First-principles data

[r²SCAN] Tl3Au5S4 in R-3m: volume = 27.1 Å3/atom
[r2SCAN+rVV10] Li3PS4 in Pmn21, (110) surface: surface energy = 0.34 J m-2
[r²SCAN] orthorhombic yttrium bismuth aluminum oxide YBiAl2O6 in Pmc21, no. 26: modulus of rigidity (G) = 114 GPa, tensile modulus = 287 GPa
[r²SCAN] Fe2CoNi in Pmmm: mass per unit volume = 8.31 g/cm3, decomposition energy (negative if stable) = 73 meV per atom, cohesive energy Ec = 4.77 eV/atom, total density of states (TDOS) at EF = 0.84 per eV per atom
[r²SCAN] monoclinic Y2(CN2)3 in C2/m, no. 12, (100)-oriented surface: surface energy = 0.47 J m-2
[r2SCAN, from the Fermi surface] Y5CN4 in I4/mmm: ⟨ħω_p⟩ = 2.57 eV
[r²SCAN] tetragonal silver oxide AgO in P42/m, no. 84: volume = 13.5 Å3/atom; vs experiment: AgO (C2/c): volume = 13.31 Å³/atom (diffraction)
[HSE] trigonal calcium magnesium phosphide CaMg2P2 in P-3m1, no. 164: κL along the highest-κL direction (BTE, HSE06, 300 K) = 8.29 W/m-K
[GGA-PBEsol] rhombohedral LiMgB2H in R3m, no. 160: mass per unit volume = 1.86 g/cm3, decomposition energy (negative if stable) = 111 meV per atom, total density of states (TDOS) at EF = 0.22 per eV per atom
[r2SCAN+U] monoclinic AlTi3B6O16 in Cm, no. 8: volume = 8.0 Å3/atom
[r²SCAN] ZrBeB in P-6m2: mass per unit volume = 5.23 g/cm3, decomposition energy (negative if stable) = 19 meV per atom, cohesive energy Ec = 5.86 eV/atom, total density of states (TDOS) at EF = 0.35 per eV per atom
[Boltzmann equation in PET-MAD, on a structure that the potential relaxed and DFT didn't] monoclinic CdInGaGeN4 in Pc, no. 7, temperature: 300: off-diagonal share of the lattice thermal conductivity at 300 K in an MLIP-based BTE calculation = 0.30 %, relative contribution of four-phonon processes to the scattering of heat-carrying modes at 300 K, from the Boltzmann transport equation with a machine-learned potential = 4.1 %, κ-weighted median phonon MFP (MLIP, BTE, 300 K) = 348.7 nm, κph(300 K) along a from Boltzmann transport with a machine-learned force field = 32.94 W/m-K, MLIP-BTE κl ∥ b at 300 K = 31.24 W/m-K, κL,c(300 K) from MLIP + phonon BTE = 32.56 W/m-K